| Compound | Symmetry | System | expt. | Theory | Remark | Result |
|---|---|---|---|---|---|---|
| CdHgSeTe | Pmm2 | -3% biaxial strain in the (001) plane | - | PBEsol+SOC | - | strain energy per atom 7.863 meV per atom; average in-plane normal stress (+ tensile, − compressive) -1.325 GPa |
| rock-salt YS | Fm-3m | - | bulk modulus = 96.95 GPa (single crystal, from ultrasonic single-crystal elastic constants) | PBEsol | - | bulk modulus B 104 GPa |
| lithium oxide (LiO8) | C2/m, No. 12 | (001) in-plane biaxial strain of +1% | - | PBE+D3(BJ) | - | distance from O to its farthest first-shell neighbor 1.259 angstrom; lattice strain perpendicular to the (001) planes -0.437 % |
| NiAs-type chromium arsenide | - | - | CrAs (zincblende, F-43m): saturation moment per atom = 1.5 μB (film, 300 K, epitaxial on GaAs(001), field in plane, SQUID magnetometry) | PBEsol | - | magnetic moment per atom 1.14 Bohr magnetons per atom |
| monoclinic magnesium tungstate | - | (100) in-plane biaxial strain of +0.8% | unstrained MgWO4 (P2/c): volume = 10.98 Å³/atom (diffraction) | PBEsol | - | cell volume per atom 11.0 Å³ per atom |
| Pd-Ni compound PdNi | P-3m1, No. 164 | (0001) in-plane biaxial strain of -2% | - | PBEsol | - | cell volume per atom 12.5 Å³ per atom |
| Sn3S2Te | P-3m1, No. 164 | at the lattice parameters of Pb3S2Te | - | PBE | - | density of states within about 0.2 eV of the Fermi energy 0.015 states/eV per atom |
| CdTeMoO6 | P-421m, No. 113 | (001) in-plane biaxial strain of -3% | - | GLLB-SC | - | me* 1.55 m_0 |
| ordered Sn0.5Ge0.5O2 | Cmmm, No. 65 | (010) in-plane biaxial strain of +1.5% | - | GW (G₀W₀@PBE) | - | theoretical bandgap energy 1.53 eV |
| gallium aluminum nitride (GaAl2N3) | Cm, No. 8 | ordered Cm structure with 44% unlike-atom pairs | - | PBE | - | cell volume per atom 11.0 Å³ per atom |
| GeHfO4 | P-6m2, No. 187 | - | - | PBEsol | - | me* 0.74 m_0 |
| Pd-Ga compound Pd7Ga3 | C2/m, No. 12 | - | - | r2SCAN | - | density of states within about 0.2 eV of the Fermi energy 0.273 states/eV per atom |
| CdMn2Te3 | P3m1 | +1% uniaxial strain along [0001] | - | PBE | - | density of states within about 0.4 eV of the Fermi energy 0.291 states/eV per atom; maximum spin magnetic moment on a single atom 4.090 Bohr magnetons; strain energy per atom 0.354 meV per atom; uniaxial normal stress (compression negative) 0.492 GPa |
| Sr4As2O | I4/mmm, No. 139 | - | - | MACE-MPA-0 (machine-learned potential) | - | cell volume per atom 27.9 Å³ per atom |
| ordered Ba0.5Sr0.5FBr | R-3m, No. 166 | at the lattice parameters of BaSrF2Cl2 | - | PBEsol | doubtful | harmonic average of the effective mass of holes over crystal directions 2.946 m_0 |
| ordered Sn1.5Ge0.5SiN4 | C2, No. 5 | under uniaxial strain of +1.6% in the [010] direction, other dimensions fixed | - | HSE06@PBE | - | theoretical bandgap energy 2.00 eV |
| Y2HfTiO7 | Cm | - | - | MACE-MPA-0 (machine-learned potential) | - | formation energy from the elements -3.58 eV per atom |
| CoF3 (cobalt trifluoride) | R-3c, No. 167 | - | formation enthalpy = -790.78 kJ/mol | r2SCAN | doubtful: it includes the strain energy of another functional's geometry | formation energy from the elements -2.07 eV per atom |
| Na2La2Si3O10 | I4/mmm, No. 139 | under biaxial strain of -2.4% in the (001) plane, other dimensions fixed | - | B3LYP | - | theoretical bandgap energy 4.49 eV |
| indium gallium nitride (InGa2N3) | Imm2, No. 44 | - | - | PBE | - | bulk modulus B 151 GPa |
| CsRbSnBrI5 | Imm2, No. 44 | - | - | PBE+D3(BJ) | doubtful: it includes the strain energy of another functional's geometry | formation energy from the elements -1.26 eV per atom |
| ordered Sn0.2Si0.8C | R3m, No. 160 | - | - | PBEsol | doubtful: it includes the strain energy of another functional's geometry | formation energy from the elements 0.07 eV per atom |
| bulk Janus 3R-MoSSe | - | under uniaxial strain of +3% in the [11-20] direction, other dimensions fixed | - | PBE+D3(BJ) | - | strain energy per atom 9.605 meV per atom; uniaxial normal stress (compression negative) 5.595 GPa |
| CdZnSe2 | R3m | - | - | r²SCAN+D3(BJ) | - | energy relative to the P3m1 phase -2.55 meV per atom |
| zinc-blende gallium nitride | - | ε_[111] = +1.5%, uniaxial | - | r²SCAN+D3(BJ) | - | strain energy per atom 2.863 meV per atom; uniaxial normal stress (compression negative) 5.679 GPa |
| BaSrZr2O6 | Amm2 | +1.2% biaxial strain in the (001) plane | - | PBEsol | - | strain energy per atom 3.595 meV per atom; average in-plane normal stress (+ tensile, − compressive) 3.513 GPa |
| Hf3SiO4 | Imm2, No. 44 | - | - | PBEsol | - | cell volume per atom 12.1 Å³ per atom |
| lacunar spinel Mo4AlS8 | F-43m, No. 216 | (001) in-plane biaxial strain of -0.75% | - | PBEsol | - | density 4.954 g/cm³; mean NN distance 2.307 angstrom; shortest Al nearest-neighbour distance 2.262 angstrom; distance from Al to its farthest first-shell neighbor 2.262 angstrom; lattice strain perpendicular to the (001) planes 0.688 % |
| calcium cobalt oxide (Ca4Co2O7) | Cmce, No. 64 | - | - | PBE+U | - | magnetic moment per atom 0.00 Bohr magnetons per atom |
| ZrSiSe4 | P-4m2, No. 115 | at a pressure of 1 GPa | - | rSCAN | - | theoretical bandgap energy 0.00 eV |
| hafnium tungsten oxide (HfWO4) | Pc, No. 7 | (001) in-plane biaxial strain of -0.5% | - | PBE | - | length of lattice vector a 5.036 angstrom; lattice constant b 5.044 angstrom; c 5.356 angstrom; density 10.64 g/cm³; mean NN distance 2.055 angstrom; shortest W nearest-neighbour distance 1.998 angstrom |
| Fe-Co-Pd-Ni compound Fe3Co3Pd2Ni4 | Cm, No. 8 | under uniaxial strain of +3.6% in the [100] direction, other dimensions fixed | - | PBEsol | - | magnetic moment per atom 1.37 Bohr magnetons per atom |